In the lab, SnS (Pnma) shows a volume of 24.54 Å³/atom (diffraction).
Task: estimate the rVV10 result for orthorhombic stannous sulfide (space group Pnma, no. 62).
Answer: volume 25.9 Å³ per atom

Q: What does PBE give for rhombohedral CHf$_2$NZr (space group R3m, no. 160)?
A: The lattice constant a is 3.283 Å and the lattice constant c is 23.58 Å.

Task: estimate the r2SCAN result for the neutral Vac$_{\mathrm{Zn}}$ defect in tetragonal PtY$_2$Zn (space group P4/mmm, no. 123) (32-atom simulation cell).
Answer: density of states within about 0.4 eV of the Fermi level 0.581 states/eV per atom

Q: What does PBEsol give for the (110) surface of CrSi2 (space group I4/mmm) (10.9 Å film) (remark: doubtful)?
A: The density of states within about 0.2 eV of the Fermi level is 0.643 states/eV per atom.

Task: estimate the PW91 result for a neutral Ge-on-Si antisite (site 9 of 9) in Si9Ge3N16 (space group P1) (28-atom cell, from the pure elements) (remark: doubtful: it includes the strain energy of another functional's geometry).
Answer: formation energy 2.86 eV

Q: What does PBE+D3(BJ) give for ReMo3S5Se3 (space group Pm)?
A: The computed band gap is 0.00 eV.

Q: What does PBEsol give for a (11$\bar{2}$0)-oriented rhombohedral CuInSTe surface (space group R3m, no. 160) (t$_{film}$ = 8.4 Å)?
A: The surface energy is 0.31 J/m².

Q: What does r2SCAN give for Rh2Sn (space group Pnma)?
A: The density of states within about 0.4 eV of the Fermi level is 0.672 states/eV per atom.

As measured, Pd (fcc, Fm-3m) has a mean surface energy of 2.1 J/m².
Task: estimate the RPBE result for a (111)-oriented fcc palladium surface (t$_{film}$ = 6.7 Å) (remark: doubtful: it includes the strain energy of another functional's geometry).
Answer: surface energy 1.09 J/m²

Q: What does PET-OMAD-S (machine-learned potential) give for a (11$\bar{2}$0)-oriented trigonal C$_4$Si$_3$Ti surface (space group P3m1, no. 156) (t$_{film}$ = 6.3 Å)?
A: The surface energy is 2.31 J/m².

Q: What does PBEsol give for a (11$\bar{2}$0)-oriented δ1-molybdenum mononitride surface (t$_{film}$ = 8.5 Å)?
A: The density of states within about 0.2 eV of the Fermi level is 0.624 states/eV per atom.

Task: estimate the TPSS result for a (110)-oriented cubic aluminum monophosphide surface (t$_{film}$ = 3.9 Å).
Answer: electron affinity 3.66 eV

Task: estimate the PBE result for the neutral Vac$_{\mathrm{Ga}}$ defect in tetragonal ordered In$_{0.5}$Ga$_{0.25}$Al$_{0.25}$P (space group P$\bar{4}$2m, no. 111) (32-atom simulation cell).
Answer: mean outward shift of the defect site's first shell of neighbours -0.048 Å and largest shift of a host atom 0.082 Å

Q: What does MS2 give for a (001)-oriented orthorhombic caesium triiodide surface (space group Pnma, no. 62) (t$_{film}$ = 10.5 Å) (remark: doubtful: it includes the strain energy of another functional's geometry)?
A: The surface energy is 0.08 J/m².

Task: estimate the PBE result for cubic niobium-three-tin (remark: doubtful).
Answer: density of states within about 0.4 eV of the Fermi level 1.098 states/eV per atom

Task: estimate the SevenNet-0 (machine-learned potential) result for a neutral Ba vacancy (site 1 of 3) in Ba4Nb2O9 (space group P63/m) (30-atom cell, from the pure elements).
Answer: formation energy 7.82 eV